formula	symmetry	case	method	volume [Å³ per atom]	measured
ordered In0.5Al0.5P0.5As0.5	R3m	-0.5% (0001) biaxial strain	GFN1-xTB (tight binding)	23.5	-
ordered Mg0.5Zn0.5O	R3m	-	rigid-ion Morse (force field)	11.9	-
Al2B3N3P2	Cm	-	PET-OMat-S (machine-learned potential)	10.2	-
ordered NbW0.5Mo0.5S4	Cm	-	DFT (LDA)	17.6	-
PbSnO3	P4mm	-	DFT-PBEsol	13.7	PbSnO3 (Fd-3m): volume = 15.39 Å³/atom (diffraction)
LuAg	Pm-3m	-	DFT-PBEsol	21.6	-
cristobalite-type BAsO4	-	-	AM05	11.4	volume = 11.26 Å³/atom (diffraction)
TaPbSe2	P-6m2	-	DFT (LDA)	23.2	volume = 23.96 Å³/atom (diffraction)
beta-Co	-	-	RPBE	11.3	volume = 11.17 Å³/atom (diffraction)
In2GaP3	Imm2	-	DFT (LDA)	23.0	-
Ag6STeBr2	C2	-	DFT-PBE	25.4	-
ordered Sn0.5Ge0.5C6	R3m	-	GFN1-xTB (tight binding)	7.5	-
Sc2InGaO6	P-6m2	-	DFT-PBEsol	12.1	-
InGaS2	P-6m2	-	PBE+D3(BJ)	23.8	-
Nd2CoO4	I4/mmm	-	SevenNet-0 (machine-learned potential)	13.4	-
In2BSb3	Imm2	-	PBE+D3	29.0	-